Task: estimate the PET-OMat-S (machine-learned potential) result for In₅Ga₂P₄As₃ in No. 160.
Answer: volume 26.2 Å³ per atom

Task: estimate the RPBE result for hafnium titanate in No. 119 (+1% (110) biaxial strain) (remark: doubtful).
Answer: hole mass (harmonic mean over directions) 2.908 m_e

Task: estimate the r²SCAN+rVV10 result for Ti2S3Se in P3m1.
Answer: density of states within about 0.2 eV of the Fermi level 0.165 states/eV per atom

Q: What does PBE+D3 give for Al₂NP in No. 160 (-2% uniaxial deformation along [11̄00])?
A: The theoretical band gap is 0.00 eV.

Q: What does SevenNet-l3i5 (machine-learned potential) give for Co₃SeSn₂S in No. 160?
A: The bulk modulus is 73 GPa.

Q: What does DFT-PBEsol give for InAl₂P₃ in No. 156 (-2.4% (0001) biaxial strain)?
A: The lattice constant a is 3.866 Å, the lattice constant c is 9.857 Å, the density is 3.406 g/cm³, the mean distance to the nearest neighbour is 2.376 Å, the shortest distance from Al to its first shell of neighbours is 2.346 Å and the longest distance from Al to its first shell of neighbours is 2.368 Å.

Q: What does MACE-MPA-0+D3(BJ) (machine-learned potential) give for In₄Se₃S in No. 156?
A: The volume is 29.5 Å³ per atom.

Q: What does DFT-HSE06 give for NaBiTe2 in I41/amd?
A: The theoretical smallest direct gap is 0.765 eV.

Task: estimate the DFT-PBEsol result for Sc₂InGaY₂N₆ in No. 5.
Answer: volume 12.3 Å³ per atom

Q: What does LAK give for hafnium silicate in No. 5 (lattice fixed to that of TiSiO₄)?
A: The theoretical band gap is 4.92 eV.
Measurements on unstrained HfSiO4 (amorphous) find a band gap of 6.0 eV.

Q: What does MACE-MPA-0 (machine-learned potential) give for PtNi3Si4 in R3?
A: The formation energy is -0.43 eV per atom.

Task: estimate the MACE-MPA-0 (machine-learned potential) result for Hf2VN3 in I4/mmm (remark: without LO-TO splitting).
Answer: highest zone-center phonon frequency 596 cm⁻¹

Q: What does MACE-MPA-0 (machine-learned potential) give for HfSnS₄ in No. 12 (remark: doubtful: it includes the strain energy of another functional's geometry)?
A: The formation energy is -0.94 eV per atom.

Q: What does DFT-PBE give for TiVF₆Cl₂ in No. 225?
A: The formation energy is -2.11 eV per atom.

Q: What does DFT-PBEsol give for Ca₂AuAs in No. 225 (ε_biax = +3% in the (110) plane, all other strains zero)?
A: The energy relative to the unstrained cell is 15.55 meV/atom and the mean in-plane stress, positive in tension is 3.455 GPa.

Q: What does DFT-PBEsol give for BaSrTi2O6 in Imm2 (-0.75% biaxial strain in the (001) plane)?
A: The energy relative to the unstrained cell is 1.679 meV/atom and the mean in-plane stress, positive in tension is -2.913 GPa.

Q: What does DFT (LDA) give for ruthenium tetroxide in No. 15 (ε_biax = +1.5% in the (100) plane, all other strains zero)?
A: The mean electron effective mass is 2.67 electron masses.

Task: estimate the DFT-PBEsol result for lutetium tantalate in No. 44.
Answer: energy relative to the Cmmm order 21.54 meV/atom

Q: What does SCAN give for PdCo₃ in No. 123?
A: The net magnetic moment is 1.48 μB per atom.

Q: What does DFT-PBE give for CdZn₃S₂Se₂ in No. 156 (-2.4% (0001) biaxial strain)?
A: The lowest optical phonon at the zone centre (negative if imaginary) is 32.49 cm⁻¹.

Q: What does DFT (LDA) give for CsPbClBr2 in P4/mmm?
A: The formation energy is -1.65 eV per atom.

Task: estimate the PET-OMAD-S+D3(BJ) (machine-learned potential) result for epsilon-gallium selenide.
Answer: bulk modulus 39 GPa
In the lab, it shows a bulk modulus of 28.6 GPa (the Reuss average, which is a lower bound, from measured elastic constants).

Task: estimate the DFT-PBE result for zirconium titanate in No. 119.
Answer: volume 13.2 Å³ per atom

Q: What does PET-OMat-S (machine-learned potential) give for Mg₂Zn₃O₅ in No. 160 (ε_biax = +2.4% in the (0001) plane, all other strains zero)?
A: The energy relative to the unstrained cell is 12.36 meV/atom and the mean in-plane stress, positive in tension is 6.369 GPa.

Task: estimate the PET-OMat-S (machine-learned potential) result for InAlN₂ in No. 156.
Answer: volume 13.3 Å³ per atom

Task: estimate the revPBE result for Al₂Sc₃N₅ in No. 12.
Answer: mean electron effective mass 0.34 electron masses

Task: estimate the HSE03 result for ScInN₂ in No. 166 (-0.8% (0001) biaxial strain).
Answer: theoretical smallest direct gap 3.664 eV

Task: estimate the HSE06@PBE result for TaNbO5 in Pmm2 (-2% uniaxial strain along [001]).
Answer: theoretical band gap 3.73 eV

Q: What does HSE06@PBE give for ilmenite-type magnesium metagermanate?
A: The theoretical smallest direct gap is 5.810 eV.
Measurements on MgGeO3 (Pbca) find an optical gap of 5.68 eV (polycrystal, 295 K, diffuse reflectance).

Q: What does SevenNet-0 (machine-learned potential) give for Ba3ZrTi2O9 in P4/mmm (+3% biaxial strain in the (100) plane)?
A: The energy relative to the unstrained cell is 22.19 meV/atom and the mean in-plane stress, positive in tension is 8.052 GPa.

Q: What does LDA (VWN) give for In₂GaAlS₆ in No. 187 (under an applied pressure of 4 GPa)?
A: The theoretical band gap is 0.48 eV.

Q: What does PET-OMat-S+D3(BJ) (machine-learned potential) give for La₂SSe₂ in No. 187 (-1% (101̄0) biaxial strain)?
A: The volume is 33.6 Å³ per atom.